With revPBE, we obtain for AlTaS₄ in Cmmm, no. 65 (+2% uniaxial strain along [100]) a calculated band gap of 0.00 eV.

Calculations on cobalt phosphorus trisulfide (CoPS₃) in C2, no. 5 with rVV10 (remark: not the ground state; doubtful) yield a density of states within about 0.2 eV of the Fermi level of 0.563 states/eV per atom and a largest spin moment on one atom of 0.659 μB. In the lab, CoPS3 (C2/m) shows an ordered moment of 3.36 μB (for Co, at 4 K, by neutron diffraction, on a single crystal).

Calculations on Ta₂VMn in P2/m, no. 10 (-2% biaxial strain in the (001) plane) with vdW-DF-cx (remark: doubtful) yield an energy relative to the unstrained cell of 10.94 meV/atom.

With PBEsol, we obtain for ScTaPd₆ in P4/mmm, no. 123 (+3% uniaxial strain along [110], other dimensions held) an energy relative to the unstrained cell of 13.13 meV/atom and a uniaxial stress, positive in tension of 8.777 GPa.

With HSEsol, we obtain for ordered In₀.₅Ga₀.₅Se in P-3m1, no. 164 (+1.2% biaxial strain in the (0001) plane) a calculated smallest direct gap of 0.862 eV.

With PBE, we obtain for TiSO₅ in Pnma, no. 62 a longest distance from Ti to its first shell of neighbours of 2.145 Å.

With SevenNet-0+D3(BJ) (machine-learned potential), we obtain for Ag2BaMgP2O8 in P-3m1 a lowest optical phonon at the zone centre (negative if imaginary) of -129.5 cm⁻¹.

With PBEsol, we obtain for Sr₂ZrSnO₆ in I4/m, no. 87 (-1.6% uniaxial strain along [001]) a calculated smallest direct gap of 4.182 eV.

Calculations on a 2D sheet of Bi₃SbTe₆ (+1.6% biaxial strain in its plane) with PBEsol yield an electron affinity of 4.66 eV.

Calculations on delafossite copper aluminum oxide in R-3m, no. 166 with PBE yield a calculated band gap of 1.97 eV.

Calculations on InAuSe in Cmme, no. 67 with PBE+D3(BJ) (remark: doubtful: it relaxed to a cell whose proportions differ from the given one's by over 8%) yield a density of states within about 0.2 eV of the Fermi level of 0.227 states/eV per atom.

Calculations on NaInTe₂ in I4/mcm, no. 140 with HSE06+D3(BJ) yield a calculated smallest direct gap of 1.525 eV.

Calculations on a 2D sheet of PbSnO₂ (+0.8% biaxial strain in its plane) with SevenNet-l3i5 (machine-learned potential) yield an energy relative to the unstrained cell of 0.854 meV/atom and a mean in-plane stress, positive in tension of 0.428 N/m.

Calculations on RhCuAl₄ in I422, no. 97 (+2% uniaxial strain along [110], other dimensions held) with rSCAN yield a density of states within about 0.2 eV of the Fermi level of 0.379 states/eV per atom.

Calculations on ordered Mg₀.₂Hg₀.₈Te in I-4m2, no. 119 (+0.75% shear strain between [110] and [001]) with PBEsol yield an energy relative to the unstrained cell of 0.110 meV/atom and a shear stress of 0.139 GPa.

With HSE06@PBE, we obtain for ordered Mg₀.₂₅Zn₀.₇₅O in I-42m, no. 121 (+3% biaxial strain in the (001) plane) a calculated band gap of 2.98 eV. As measured, Mg0.25Zn0.75O (alloy, wurtzite, P63mc) has a band gap of 3.8 eV (film, 300 K, optical absorption).

With rev-vdW-DF2, we obtain for BN in F-43m an energy relative to the P63/mmc structure of -7.43 meV/atom.

With PBE, we obtain for Al₂NP in P3m1, no. 156 (remark: without LO-TO splitting) a highest zone-center phonon frequency of 632 cm⁻¹.

With HSE06@PBE, we obtain for Sb2GeO5 in Cmc21 (+1.5% shear strain between [100] and [001]) a calculated smallest direct gap of 3.476 eV.

Calculations on cubic perovskite cesium lead iodide with PET-OMAD-S (machine-learned potential) (remark: without LO-TO splitting) yield a highest zone-center phonon frequency of 77 cm⁻¹.

Calculations on ScSbSe2Te in R3m with optB88-vdW yield a mean electron effective mass of 0.44 electron masses.

With PBEsol, we obtain for WTa2 in Fmmm a volume of 16.9 Å³ per atom.

With PBEsol, we obtain for 8H-zinc sulfide (+1.2% biaxial strain in the (0001) plane) a mean electron effective mass of 0.17 electron masses. As measured, unstrained ZnS (phase not stated) has an electron mass of 0.27 m_e (300 K, zincblende and wurtzite not distinguished).

With MACE-MPA-0 (machine-learned potential), we obtain for Li2Ta2P3Cl3 in Amm2 (remark: doubtful: it relaxed to a cell whose proportions differ from the given one's by over 8%) a shear modulus (Hill average) of 11.97 GPa and a Young's modulus (Hill average) of 33.31 GPa.